First-principles data

| compound | symmetry | case | functional | remark | result | experiment |
|---|---|---|---|---|---|---|
| Hf2 O1 | #58 | Cl-on-O substitution, 1 in 8 | HSE06 | - | near-Fermi-level density of states (DOS, window half-width ≈ 0.4 eV) 0.250 states/eV per atom | - |
| CaIrO3-type magnesium metagermanate | - | - | optPBE-vdW | - | calculated largest Eg near the Fermi energy 2.525 eV; calculated gap between the highest occupied and lowest unoccupied levels 2.525 eV | MgGeO3 (Pbca): optical gap = 5.68 eV (polycrystal, 295 K, diffuse reflectance) |
| Hf1 Mo1 Si2 Zr1 | #65 | - | r²SCAN | - | volumetric mass density 8.311 g/cc; nearest-neighbor distance averaged over all atoms 2.552 Å; length of lattice vector a 9.440 Å; unit cell dimension b 9.464 Å; cell parameter along the c axis 3.773 Å; mean separation ⟨d⟩ between hafnium and its 6 closest neighbors 2.734 Å | - |
| BeAg2SnS4 | I-42m | (100) surface, 13.1 Å film | PBEsol | - | surface formation energy 0.7 J m-2 | - |
| ordered ScTe0.5Se0.5 | #160 | - | r²SCAN | - | length of lattice vector a 3.899 Å; cell parameter along the c axis 20.67 Å | - |
| Ag2 Ga1 In1 Se2 Te2 | #5 | (100) slab, 15.6 Å film | HSE06 | - | calculated bandgap energy 0.9 eV | - |
| C2 In1 S1 Sc4 | #187 | - | LDA | - | near-Fermi-level density of states (DOS, window half-width ≈ 0.4 eV) 0.377 states/eV per atom | - |
| potassium azide | #166 | - | HSE06 | - | mean atomic volume 21 Å^3/atom | KN3 (I4/mcm): volume = 16.62 Å³/atom (diffraction) |
| Cr1 O2 Sn1 | #194 | Bi-on-Sn substitution, 1 in 8 | HSE06 | doubtful: it includes the strain energy of another functional's geometry | substitution energy 0.7 eV | - |
| Nb4 Ti4 Zn1 | #139 | (100) slab, 4.7 Å film | r²SCAN | - | nearest-neighbor distance averaged over all atoms 2.721 Å; slab thickness between the outermost nuclei 2.886 Å; shortest interatomic distance 2.706 Å | - |
| Cr1 H6 Rb3 | #225 | - | HISS | - | highest spin magnetic moment among all atomic sites 2.443 μ_B | - |
| Mo2 Se2 Te4 Ti1 | #156 | Bi-on-Te substitution (site 2 of 4), 1 in 16 | r²SCAN | doubtful: the moment doesn't fit the electron count, so bands are partly filled on this k-mesh | calculated gap between the highest occupied and lowest unoccupied levels 0.000 eV | - |
| Rh4 Sc5 Zr1 | #123 | - | PBEsol | - | incompressibility 123 GPa | - |
| N6 Ta1 Ti2 Zr3 | #12 | - | HSE06 | - | near-Fermi-level density of states (DOS, window half-width ≈ 0.4 eV) 0.339 states/eV per atom | - |
| Ca1 Cu1 Ga1 La1 | #216 | (110) slab, 12.8 Å film | LDA | - | work function 3.3 eV | - |
| Ta13Mo3 | Amm2 | - | r²SCAN | - | length of lattice vector a 6.535 Å; unit cell dimension b 9.189 Å; cell parameter along the c axis 9.348 Å | - |
| F1 O2 S1 Tl1 | #11 | - | PBEsol | - | directional harmonic mean hole mass ⟨1/mh*⟩⁻¹ 1.796 m0 | - |
| wurtzite indium monoantimonide | #186 | - | PET-OMAD-S+D3(BJ) (machine-learned potential) | - | mean atomic volume 33 Å^3/atom | InSb (F-43m): volume = 33.85 Å³/atom (diffraction) |
| europium hydride bromide | #129 | (100) slab, 4.1 Å film | r²SCAN | - | electron affinity χ 2.7 eV | - |
| Al4 C5 Zr2 | #166 | Ru-on-Zr substitution, 1 in 8 | AM05 | doubtful: it includes the strain energy of another functional's geometry | substitution energy 4.0 eV | - |
| Te8 Ti1 W1 Zr2 | #12 | ultrathin sheet, 1 layer | r²SCAN+rVV10 | - | work function 4.8 eV | - |
| Al1 As1 In2 Sb2 | #119 | (100) slab, 6.6 Å film | PBEsol+D3(BJ) | - | electron affinity χ 4.5 eV | - |
| MgTe | R3m | Cl substituting for Te (site 3 of 3), 1 in 12 | HSE06 | doubtful | net magnetic moment of the simulation cell (spin only) 0.500 μ_B; highest spin magnetic moment among all atomic sites 0.017 μ_B | - |
| RhB | P63/mmc | (10-10) surface, 8.7 Å film | r²SCAN+rVV10 | doubtful: it includes the strain energy of another functional's geometry | surface formation energy 2.9 J m-2 | - |
| Ce1 Co1 Si2 | #63 | Al-on-Si substitution (3-fold site), 1 in 16 | PBEsol | doubtful: two programs disagree under PBEsol | near-Fermi-level density of states (DOS, window half-width ≈ 0.4 eV) 1.445 states/eV per atom | - |
| Ni2 Sb1 Sc1 | #194 | (10-10) slab, 10.9 Å film | r²SCAN | - | work function 3.5 eV | - |
| Pt5 Rh2 | #12 | (001) slab, 18.2 Å film | OFR2 | - | work function 5.2 eV | - |
| PtCuAl | P-3m1 | - | rev-vdW-DF2 | doubtful: it includes the strain energy of another functional's geometry | formation energy per atom -0.6 eV/atom | - |
| Cu1 Ga2 Hf6 | #189 | - | HSE06 | - | near-Fermi-level density of states (DOS, window half-width ≈ 0.4 eV) 0.608 states/eV per atom | - |
| stannic sulfide | #166 | Hf-on-Sn substitution (site 2 of 2), 1 in 12 | RS-DDH | - | calculated largest Eg near the Fermi energy 1.745 eV; calculated gap between the highest occupied and lowest unoccupied levels 1.745 eV | SnS2 (P-3m1): band gap = 2.1 eV (n-type) |
| TaIrSi | Pnma | Ag substituting for Ir, 25% Ag | r²SCAN+rVV10+SOC | - | near-Fermi-level density of states (DOS, window half-width ≈ 0.4 eV) 0.417 states/eV per atom | - |
| Ba2 O6 Y1 Zr1 | #12 | Cl-on-O substitution (5-fold site), 1 in 18 | AM05 | doubtful: it includes the strain energy of another functional's geometry | substitution energy -0.1 eV | - |